Compound & Symmetry & Case & Theory & Calculated direct gap E_g,dir [eV] & expt. \\
\hline
KF & Fm-3m & at 15 GPa & GW (G0W0 from PBE) & 11.31 & KF (Fm-3m) at ambient pressure: band gap = 10.9 eV \\